Task: estimate the r2SCAN result for monoclinic AuAlS2 (C2/c) (ε_biax = -0.75% in the (001) plane).
Answer: a-axis lattice constant 14.40 Å, unit-cell edge length b 3.528 Å, lattice parameter c 6.175 Å, theoretical density 6.354 g/cm³, mean nearest-neighbour distance 2.332 Å and minimum distance from Al to its nearest neighbors 2.363 Å

Q: What does r2SCAN give for rhombohedral Sc2In2AlN5 (R3m) (P = 2 GPa)?
A: The a-axis lattice constant is 3.170 Å, the lattice parameter c is 38.47 Å, the theoretical density is 6.197 g/cm³, the mean nearest-neighbour distance is 2.209 Å, the minimum distance from In to its nearest neighbors is 2.286 Å and the largest In–ligand distance in the first coordination shell is 2.316 Å.

Task: estimate the HSE06 result for ZnTe (P6422) (-1.2% biaxial strain in the (11-20) plane).
Answer: a-axis lattice constant 4.285 Å, lattice parameter c 9.613 Å, theoretical density 6.223 g/cm³, mean nearest-neighbour distance 2.680 Å, minimum distance from Te to its nearest neighbors 2.678 Å and largest Te–ligand distance in the first coordination shell 2.694 Å
When unstrained ZnTe (cubic, F-43m) is measured, the density is 5.51 g/cm³ (298 K).

Q: What does r2SCAN give for orthorhombic TeO2 (Fdd2) (remark: doubtful: two programs disagree under PBEsol)?
A: The a-axis lattice constant is 8.208 Å.

Task: estimate the r2SCAN result for In4GaAsSb4 (R3m).
Answer: a-axis lattice constant 4.516 Å, lattice parameter c 55.37 Å, theoretical density 5.557 g/cm³, mean nearest-neighbour distance 2.726 Å, minimum distance from As to its nearest neighbors 2.648 Å and largest As–ligand distance in the first coordination shell 2.724 Å

Q: What does r2SCAN give for orthorhombic ScRhPtPd (Pmmm)?
A: The a-axis lattice constant is 3.925 Å, the unit-cell edge length b is 3.934 Å, the lattice parameter c is 3.987 Å, the theoretical density is 12.12 g/cm³ and the mean nearest-neighbour distance is 2.778 Å.

Q: What does r2SCAN give for trigonal In2AlN3 (P-3m1) (ε_biax = +2.4% in the (0001) plane)?
A: The a-axis lattice constant is 3.226 Å, the lattice parameter c is 7.729 Å, the theoretical density is 7.119 g/cm³, the mean nearest-neighbour distance is 2.234 Å, the minimum distance from N to its nearest neighbors is 2.160 Å and the largest N–ligand distance in the first coordination shell is 2.335 Å.

Task: estimate the r2SCAN result for cubic NbO (Pm-3m) (P = 2.5 GPa).
Answer: a-axis lattice constant 4.204 Å, theoretical density 7.301 g/cm³, mean nearest-neighbour distance 2.102 Å, minimum distance from O to its nearest neighbors 2.102 Å, largest O–ligand distance in the first coordination shell 2.102 Å and dilatation ΔV/V -0.933 %
Measurements on NbO (cubic, Pm-3m) at ambient pressure find a = 4.211 Å. Measurements on NbO (fcc, Pm-3m) at ambient pressure find a density of 7.26 g/cm³.

Q: What does PBEsol give for Ga3AlAs2Sb2 (R3m) (+1% uniaxial strain along [1-100])?
A: The a-axis lattice constant is 4.206 Å, the lattice parameter c is 40.79 Å, the theoretical density is 5.055 g/cm³, the mean nearest-neighbour distance is 2.521 Å, the minimum distance from Ga to its nearest neighbors is 2.461 Å and the largest Ga–ligand distance in the first coordination shell is 2.652 Å.

Task: estimate the r2SCAN result for L21 VFe2Al.
Answer: a-axis lattice constant 5.658 Å, theoretical density 6.955 g/cm³ and mean nearest-neighbour distance 2.450 Å
As measured, it has a = 5.76 Å.

Task: estimate the r2SCAN result for orthorhombic Ti2TaMo3 (Cmm2).
Answer: a-axis lattice constant 3.177 Å, unit-cell edge length b 4.603 Å, lattice parameter c 13.33 Å, theoretical density 9.618 g/cm³ and mean nearest-neighbour distance 2.690 Å

Q: What does r2SCAN give for ferroelectric orthorhombic HfO2?
A: The a-axis lattice constant is 5.222 Å, the unit-cell edge length b is 5.008 Å, the lattice parameter c is 5.037 Å, the theoretical density is 10.61 g/cm³, the mean nearest-neighbour distance is 2.052 Å and the minimum distance from O to its nearest neighbors is 2.025 Å.
Measurements on HfO2 (phase not stated) find a density of 10.2 g/cm³.